Computed values

formula  space group  case  experimental value  functional  a [angstrom]  unit cell dimension c [angstrom]  volumetric mass density [g/cc]  average nearest-neighbour interatomic distance [angstrom]  shortest O–neighbor distance in the first coordination shell [angstrom]  first-shell O bond distance (max.) [angstrom]
Ruddlesden–Popper Li2SrTa2O7  #139  -1.5% uniaxial strain along [001]  unstrained Li2SrTa2O7 (I4/mmm): a = 3.95, c = 18.2 Å (diffraction)  DFT (PBE)  3.987  18.21  6.601  2.048  1.889  2.102